How well do first-principles methods describe C3H8N10O (P-1)?

Volume. Calculations give 8.74 Å³/atom with r2SCAN+rVV10. In the lab it is 9.26 Å³/atom (298 K, diffraction).